DFT results

| formula | symmetry | case | experimental value | method | remark | result |
|---|---|---|---|---|---|---|
| BaCaBiBr (barium calcium bismuth bromide) | No. 166 | (10-11) surface plane, t_film = 9.0 Å | - | DFT-HSE06 | - | VBM depth below vacuum 4.01 eV |
| palmierite-type strontium orthovanadate | - | nickel-on-vanadium substitution (Ni_V), 1 out of 4 | undoped Sr3V2O8 (R-3m): band gap = 3.45 eV (powder, 295 K, UV-visible diffuse reflectance) | DFT-HSE06 | - | calculated largest E_g near the Fermi energy 1.852 eV; net spin magnetic moment per cell 1 Bohr magnetons; max. atomic spin moment m_s 1.179 Bohr magnetons |
| Hf₂Co₃Ge (hafnium cobalt germanide) | - | (10-10) film, film thickness ~9 Å, plane indexed on the ordered lattice, Ni replacing the outermost Co atoms | - | DFT-r2SCAN | - | work function Φ 4.15 eV |
| ordered In₀.₅Ga₀.₅Bi | No. 12 | (110) surface plane, t_film = 8.5 Å | - | DFT-PBEsol | - | γ_surf 0.46 J m⁻² |
| Ba₂SrCaS₄ (barium strontium calcium sulfide) | No. 10 | phosphorus-on-sulfur substitution (PS) (next to 3 Ba, 1 Ca and 2 Sr), 1 out of 16 | - | DFT-r2SCAN | - | a 7.546 Å; unit-cell edge length b 4.368 Å; c-axis length 7.546 Å; mean distance between the dopant and its 6 nearest neighbours 3.131 Å; change in average atomic volume 0.625 % |
| intermetallic TiVMoCo | No. 216 | (110) surface plane, t_film = 10.5 Å | - | HISS | - | DOS within ~0.2 eV of E_F 0.451 states/eV per atom |
| Cs₃RbNa₂As₂ (cesium rubidium sodium arsenide) | No. 156 | (11-20) surface plane, t_film = 13.5 Å | - | DFT-r2SCAN | - | γ_surf 0.29 J m⁻² |
| ordered TaAs₀.₄P₀.₆ | No. 187 | neutral antisite phosphorus on the arsenic sublattice (PAs), 30-site supercell, all Δμ = 0 relative to the elemental phases | - | r2SCAN+SOC | doubtful: it includes the strain energy of another functional's geometry | formation energy -0.68 eV |
| Ba2UCuO6 | I4/m | (100) surface, 11.4 Å film | - | HISS | - | net magnetic moment μ 0.07 μB/atom |
| BaCuP2O7 | P-1 | Lu substituting for Ba, 1 in 4 | - | r2SCAN+D4 | - | calculated largest E_g near the Fermi energy 2.649 eV; calculated highest occupied to lowest unoccupied eigenvalue gap 0.000 eV |
| Sr₂Au₂PAs | No. 187 | (11-20) surface plane, t_film = 4.4 Å | - | DFT-HSE06 | - | EA 2.61 eV |
| intermetallic Sc₂Mn₃Al | No. 166 | - | - | DFT-r2SCAN | - | a 4.867 Å; c-axis length 12.74 Å |